Simulation summary

According to DFT (r2SCAN), the scandium nickel chloride Sc2Ni2Cl (space group R-3m) has a calculated Eg of 0.00 eV.
According to DFT-PBE, Ba2PtAu (space group Fm-3m) (no spin) has a mean atomic volume of 30.2 Å³/atom.
According to DFT (r2SCAN), the scandium copper thallium phosphide ScCu2TlP2 (space group P-3m1) has an E_form of -0.61 eV per atom.
At the DFT (r2SCAN) level, interstitial H in V2MoB6 (space group P6/mmm) shows a H binding energy (one added atom) of -2.38 eV, a ΔV on adding one H atom of 2.6 Å³ and a change in total cell magnetisation on addition of one hydrogen atom of 0.00 μB.
At the rev-vdW-DF2 level, the calcium titanium chloride CaTiCl6 (space group P312) shows a net magnetic moment μ of 0.00 Bohr magnetons per atom.
According to DFT (r2SCAN), CaIn (space group Pm-3m) has a mean atomic volume of 28.3 Å³/atom.
According to r2SCAN+rVV10, ThTeF2 (100) (space group Pmmn) has an ionisation energy IE at the slab's level of DFT of 4.28 eV and an electron affinity calculated with the slab's functional of 2.63 eV.
According to DFT-PBE, the (211) surface of Th2Sn (space group I4/mcm) has a surface energy of 1.12 J/m^2.
According to DFT-PBEsol, the MOS structure with HfN gate, 1.8 nm HfO2 dielectric and 0.5 nm SiO2 interlayer (1 Sr in the capping plane, 3 N in the O plane) has a work of separation (WoS) of 6.79 J/m^2.
At the r2SCAN+rVV10 level, MgHf2 intermetallic (space group P-3m1) shows a net magnetic moment μ of 0.00 Bohr magnetons per atom.
Measurements on Tl2SiF6 (Fm-3m) find a density of 5.72 g/cm³. At the DFT (r2SCAN) level, Tl2SiF6 (space group Fm-3m) shows a theoretical density of 6.08 g cm⁻³, a formation energy ΔEcp relative to the most competing phases of -53 meV per atom and a cohesive energy (E_coh) of 4.44 eV per atom.
At the PBEsol level, HfO2: monoclinic HfO2 with 1 Si and 2 H added, and 1 Hf and 1 O removed, in charge state −2, structure 786433 shows an E − E_initial of -0.80 eV.
At the DFT (r2SCAN) level, the calcium lanthanum aluminum silicide CaLa3AlSi5 (space group Amm2) shows a highest magnetic moment on any atom of 0.08 μB, a magnetization of 0.02 T, a Fermi-level spin polarization magnitude of 1 % and a min(E_non-FM) − EFM of 15 meV per magnetic atom.
According to r2SCAN+rVV10, BaBeSe2 (space group C2/c) has an E_form of -1.61 eV per atom.
At the r2SCAN+rVV10 level, the (0001) surface of lead tin oxide Pb2SnO6 (space group P-31m) shows a valence band maximum below the vacuum level of 8.37 eV.
According to RPBE, Ru2ThGeP (001) (space group I4mm) (remark: on the Th side of (001), nearest to P and Th) has a dissociative adsorption barrier of gas-phase N2 (RPBE) of 0.15 eV, a ΔE‡(N2* dissociation, RPBE) of 0.55 eV, a DFT-RPBE transition state energy for dissociative chemisorption of N2 of 0.15 eV and an E_ads(dissociated N2, adjacent fragments, RPBE) of -1.46 eV.
At the DFT (r2SCAN) level, the strontium calcium vanadium oxide SrCa2V2O8 (space group R-3) shows a mean atomic volume of 13.1 Å³/atom.
At the PBE-D3(BJ) level, FER-type SiO2 at 261 K and 2.1 bar shows an energy ΔE above the quartz-type phase of 10.3 kJ/mol per T.
According to r2SCAN+rVV10, Sc2CBr2 (space group R-3m) has a mean atomic volume of 19.9 Å³/atom.
At the r2SCAN+U, scaled to measurement level, Ba3NaSbO6 (space group R-3c) (ion: Mn4+) shows a Mn⁴⁺ ²E line position calculated with r²SCAN+U of 1.83 eV.
At the DFT (r2SCAN) level, PtSiS (space group P2_13) shows a compression modulus of 159 GPa.
In the lab, Al2CaO4 (P21/c) shows a volume of 12.76 Å³/atom (diffraction). According to DFT (r2SCAN), CF-type Al2CaO4 has a mean atomic volume of 9.4 Å³/atom.
According to DFT-PBE, the lanthanum iridium phosphide LaIrP (space group I4_1md) has a theoretical density of 9.64 g cm⁻³, a formation energy ΔEcp relative to the most competing phases of -50 meV per atom, a cohesive energy (E_coh) of 6.21 eV per atom and a DOS(EF) of 0.58 per eV per atom.
At the DFT (r2SCAN) level, the (001) surface of rubidium palladium phosphide RbPd2P2 (space group P4/mmm) shows a surface energy of 0.31 J/m^2.
According to HSE (33% exact exchange) defect energies in mass action, sodium-doped SnSe with a dopant concentration of 10^18 cm⁻³, grown at 340 °C and anion share 1 has a log10 hole carrier concentration (cm-3) of 18.31 and a supersaturation expressed as a chemical potential difference of -0.195 eV.
At the optB86b-vdW level, TlInF6 (space group R-3) shows a theoretical density of 6.02 g cm⁻³ and a formation energy ΔEcp relative to the most competing phases of 19 meV per atom.
Experiment gives Mg2P2O7 (C2/m) a volume of 10.69 Å³/atom (diffraction). At the DFT (r2SCAN) level, beta-Mg2P2O7 (space group C2/m) shows a mean atomic volume of 10.6 Å³/atom.
At the hybrid DFT (HSE06) level, ordered BaHf0.5Zr0.5O3 (space group Fm-3m) shows a calculated smallest valence-to-conduction band separation at the same k-point of 4.91 eV.
According to DFT (r2SCAN), a H interstitial (H_i) in rhenium aluminum silicide ReAlSi (space group P4/nmm) has a H binding energy (one added atom) of -1.58 eV, a ΔV on adding one H atom of 3.3 Å³ and a change in total cell magnetisation on addition of one hydrogen atom of 0.00 μB.
According to HSE (33% exact exchange) defect energies in mass action, beryllium-doped GaAs with a dopant concentration of 10^18.3 cm⁻³, grown at 600 °C and anion share 0.5 (remark: in holes, at the solubility limit) has a log₁₀ of the upper limit on doping in cm⁻³ of 19.53.
According to DFT (r2SCAN), the palladium boride Pd9B (space group P-31m) (remark: the magnetic order is undecided) has a highest magnetic moment on any atom of 0.17 μB, a magnetization of 0.06 T, a Fermi-level spin polarization magnitude of 23 % and a min(E_non-FM) − EFM of 1 meV per magnetic atom.
According to DFT (r2SCAN), a neutral Se monovacancy (V_Se) in copper magnesium scandium selenide Cu3MgScSe4 (space group P-43m) has a change in net spin moment caused by a single vacancy of 0.00 μB.